First-principles data

With DFT-LDA, we obtain for 1T-PtTe₂ a volume per atom of 24 Å^3/atom. In the lab, PtTe2 (P-3m1) shows a volume of 24.43 Å³/atom (diffraction).

With MACE-MPA-0 (machine-learned potential), we obtain for NbAlO₄ in Cmmm a compression modulus of 198 GPa.

With GGA-PBEsol, we obtain for GaBPSb in Pmm2 a crystallographic density Dx of 5.206 g/cm^3, an average nearest-neighbor distance ⟨dNN⟩ of 2.146 Å, a lattice parameter a of 3.275 Å, a lattice parameter b of 3.939 Å, a c-axis length of 5.768 Å and an average B-site bond length (4 nearest neighbors) of 2.138 Å.

With PBE+D3, we obtain for β-Si₃N₄ (ε_biax = +1.5% in the (0001) plane, all other strains zero) a strain-induced change in total energy of 8.448 meV/atom and a mean biaxial stress (tension positive) of 8.321 GPa.

With DFT-LDA, we obtain for Ag3Cu3Sn2 in Pmm2 (-1.5% biaxial strain in the (100) plane) a volume per atom of 15 Å^3/atom.

Calculations on Mn₃VO₈ in Pmmm (ε_biax = +1.5% in the (010) plane, all other strains zero) with MACE-MPA-0 (machine-learned potential) yield a strain-induced change in total energy of 4.530 meV/atom and a mean biaxial stress (tension positive) of 4.631 GPa.

With LAK, we obtain for half-Heusler TiCoSb in F-43m (-1% biaxial strain in the (111) plane) a volume per atom of 17 Å^3/atom.

Calculations on ordered Hf₀.₅Ti₀.₅VO₄ in Cmm2 (-1% isotropic strain within the (010) plane) with GGA-PBEsol yield a DOS within ~0.4 eV of EF of 0.365 states/eV per atom, a spin polarization near EF of 87.91 %, a largest local magnetic moment (spin contribution) of 0.987 Bohr magnetons, a strain-induced change in total energy of 4.443 meV/atom and a mean biaxial stress (tension positive) of -6.496 GPa.

Calculations on tetragonal BaTiO3 in P4mm with GGA-PBEsol yield an energy per atom referenced to the Amm2 structure of 1.00 meV/atom.

Calculations on CuCd in Fd-3m with GGA-PBE yield a frequency of the lowest Γ-point optical mode (negative values denote imaginary frequencies) of 131.2 cm⁻¹.

Calculations on SnCs₂ICl₅ in I4mm (ε_biax = +3% in the (100) plane, all other strains zero) with PET-MAD-S 1.6 (machine-learned potential) yield a strain-induced change in total energy of 4.619 meV/atom and a mean biaxial stress (tension positive) of 0.658 GPa.

With GFN1-xTB (tight binding), we obtain for SnSi₂ in P6/mmm (remark: doubtful: it relaxed to a cell whose proportions differ from the given one's by over 8%) an energy per atom referenced to the I4̄m2 structure of 70.16 meV/atom.